DFT results

formula & symmetry & case & experiment & functional & result \\
\hline
FeNiRh$_{3}$Sn & I4/mmm & - & - & r2SCAN & shear modulus 40 GPa; Young's modulus 113 GPa \\
NaCl & - & - & shear modulus = 14.8 GPa (treated as isotropic solid), Young's modulus = 40.1 GPa & r2SCAN & shear modulus 17 GPa; Young's modulus 43 GPa \\
CeBe$_{4}$N$_{4}$ & I4/m & - & - & PBE & shear modulus 127.5 GPa; Young's modulus 315 GPa \\
Rh$_{3}$Sn & I4/mmm & ISPIN = 1 & - & r2SCAN & shear modulus 85 GPa; Young's modulus 227 GPa \\
Cs$_{2}$CuAcCl$_{6}$ & Fm$\bar{3}$m & - & - & r2SCAN+rVV10 & shear modulus 7 GPa; Young's modulus 19.6 GPa \\
VMn$_{3}$ & Fm$\bar{3}$m & - & - & r2SCAN & shear modulus 65.4 GPa; Young's modulus 158 GPa \\
NaMnCrO4 & P21/m & - & - & r2SCAN+rVV10 & shear modulus 50 GPa; Young's modulus 127 GPa \\
TlAs$_{2}$O$_{6}$ & P$\bar{3}$1m & - & - & r2SCAN+rVV10 & shear modulus 46 GPa; Young's modulus 121 GPa \\
HfSiSe & P4/nmm & - & - & r2SCAN & shear modulus 44.4 GPa; Young's modulus 103 GPa \\
NaMo$_{2}$O$_{4}$ & P2$_{1}$/m & - & - & r2SCAN+rVV10 & shear modulus 52 GPa \\
hexagonal MnNiGa & P63/mmc & - & - & r2SCAN & shear modulus 67 GPa; Young's modulus 174 GPa \\
yttrium manganese boride (YMn2B2) & I4/mmm & - & - & r2SCAN & shear modulus 106.4 GPa; Young's modulus 247 GPa \\
ilmenite KSbO$_{3}$ & - & - & - & r2SCAN+rVV10 & shear modulus 38 GPa; Young's modulus 99 GPa \\
LaIrIn & Pnma & - & - & r2SCAN & shear modulus 25 GPa; Young's modulus 70 GPa \\
CdBeTe$_{2}$ & Pna2$_{1}$ & - & - & r2SCAN & shear modulus 24 GPa; Young's modulus 62 GPa \\
Re6BeB2 & I4/mcm & - & - & r2SCAN & shear modulus 171 GPa; Young's modulus 445 GPa \\
Pt$_{9}$B & P$\bar{3}$1m & - & - & r2SCAN & shear modulus 32 GPa; Young's modulus 92 GPa \\
NiV5N4 & P-6m2 & - & - & PBE & shear modulus 108 GPa; Young's modulus 287 GPa \\
CmW$_{4}$C$_{4}$ & I4/m & - & - & r2SCAN & shear modulus 103.1 GPa; Young's modulus 269 GPa \\
TiP-type HfP & P6$_{3}$/mmc & - & - & r2SCAN & shear modulus 90.4 GPa; Young's modulus 226 GPa \\
Pd$_{13}$Ga$_{5}$ & C2/m & - & - & PBE & shear modulus 53 GPa; Young's modulus 143 GPa \\
NaLuCr$_{2}$O$_{8}$ & I$\bar{4}$ & - & - & r2SCAN & shear modulus 47 GPa; Young's modulus 121 GPa \\
ScNiAl$_{4}$ & Cmcm & - & - & r2SCAN & shear modulus 65 GPa; Young's modulus 161 GPa \\
CuO & P6$_{2}$22 & - & CuO (C2/c): shear modulus = 47 GPa (polycrystal, measured elastic data extrapolated to full density), Young's modulus = 125 GPa (polycrystal, measured elastic data extrapolated to full density) & PBE & shear modulus 33 GPa; Young's modulus 94 GPa \\